At the HISS level, the (010) surface of Ni7Zn3 (C2/m) (7.2 Å film) shows a calculated energy band gap of 0.00 eV.
At the HSE06 level, the (110) facet of PtTi (P4/mmm, tetragonal) (13.8 Å thin film) shows a calculated energy band gap of 0.00 eV.
At the optPBE-vdW level, SnCoMn2 (F-43m, cubic) (remark: doubtful) shows a calculated energy band gap of 0.00 eV.
According to PBEsol, the (0001) facet of Al2Pt3 (P63/mmc, hexagonal) (19.4 Å thin film) has a calculated energy band gap of 0.00 eV.
At the GW (G₀W₀@r2SCAN) level, HfCa6Se8 (Fm-3m, cubic) shows a calculated energy band gap of 3.51 eV.
At the r²SCAN level, the (010) facet of AlGaN2 (Cm, monoclinic) (6.3 Å thin film) shows a calculated energy band gap of 2.74 eV.
According to v2-sregTM, the (110) surface of Hf2RhZn (P4/mmm) (11.6 Å film) has a calculated energy band gap of 0.00 eV.
According to HSE06, the (100) facet of Pt2FeW (I4/mmm, tetragonal) (7.5 Å thin film) has a calculated energy band gap of 0.00 eV.
At the HSE06+D3(BJ) level, an atomically thin sheet of 1T-NbTe2 (P-3m1, trigonal) (2-layer stack) shows a calculated energy band gap of 0.00 eV. When bulk NbTe2 (C2/m) is measured, the band gap is 0 eV (a metal, no gap).
At the HSE06 level, the (010) surface of InGaP2 (Cm) (6.0 Å film) shows a calculated energy band gap of 1.17 eV. Measurements on bulk Ga0.5In0.5P (alloy, F-43m) find a band gap of 1.98 eV.
At the HSE06 level, the (11-20) facet of AlInCr4C2 (P-6m2, hexagonal) (5.7 Å thin film) shows a calculated energy band gap of 0.00 eV.
At the PBEsol level, the (100) facet of Zr2HfCa3N6 (C2/m, monoclinic) (14.1 Å thin film) shows a calculated energy band gap of 0.44 eV.
According to PBEsol, CuIr3In8 (Pm-3m) has a calculated energy band gap of 0.00 eV.
According to HSE03, FeLiCl4 (I-4, tetragonal) has a calculated energy band gap of 3.25 eV.
According to PBEsol, the (100) facet of Pd3Ca2Sb2 (C2/m, monoclinic) (9.9 Å thin film) has a calculated energy band gap of 0.00 eV.
At the HSE03 level, the (001) surface of SrTeO4 (C2/c) (8.2 Å film) shows a calculated energy band gap of 2.61 eV.
At the PBEsol level, the (010) facet of GaPdCaSr (Amm2, orthorhombic) (10.9 Å thin film) shows a calculated energy band gap of 0.00 eV.
According to mTASK, the (010) facet of AgFrS (Cmcm, orthorhombic) (13.7 Å thin film) (remark: doubtful) has a calculated energy band gap of 3.35 eV.
At the HSE06 level, the (001) surface of monoclinic LaTaO4 (P21/c) (7.6 Å film) shows a calculated energy band gap of 5.57 eV.
According to HSE06, AlAu3 (Fmmm, orthorhombic) has a calculated energy band gap of 0.00 eV.
At the DD-RSH-CAM level, In2LaTlCl6 (R3, rhombohedral) shows a calculated energy band gap of 5.00 eV.
At the HISS level, the (010) facet of Al2InScN4 (C2/m, monoclinic) (6.1 Å thin film) shows a calculated energy band gap of 2.02 eV.
At the HSE06 level, the (100) facet of Pd2Nb (I4/mmm, tetragonal) (5.0 Å thin film) shows a calculated energy band gap of 0.00 eV.
At the HISS level, the (11-20) surface of LaZnPS (R-3m) (6.5 Å film) shows a calculated energy band gap of 2.14 eV.